DFT results

Crystal & Space group & Theory & Result & experiment \\
\hline
Na2Mo6Se3S3 & P31m & r2SCAN+rVV10 & density 5.48 g/cc; formation energy with respect to competing phases 32 meV atom⁻¹; crystal binding energy relative to isolated atoms 4.74 eV/atom; D(E_F) 0.01 per eV per atom & - \\
Ge & Cmmm & a learned potential, on a structure that the potential relaxed and DFT didn't & volume after relaxation with a machine-learning interatomic potential instead of DFT 22.88 Å³/atom; energy of formation ΔE_f from a machine-learned interatomic potential at the geometry optimized with that potential rather than DFT 0.159 eV/atom; ML-potential decomposition energy (negative if stable, structure relaxed by the potential and not by DFT) 159 meV atom⁻¹ & Ge (Fd-3m): volume = 22.63 Å³/atom (298 K, diffraction) \\
GdAgHg7Cd3Te4Se8(210) slab & P1 & r2SCAN+rVV10 & surface formation energy 0.30 J/m^2 & - \\
Hg17Te2 & P-3m1 & r2SCAN+rVV10 & net spin moment 0.00 Bohr magnetons per atom & - \\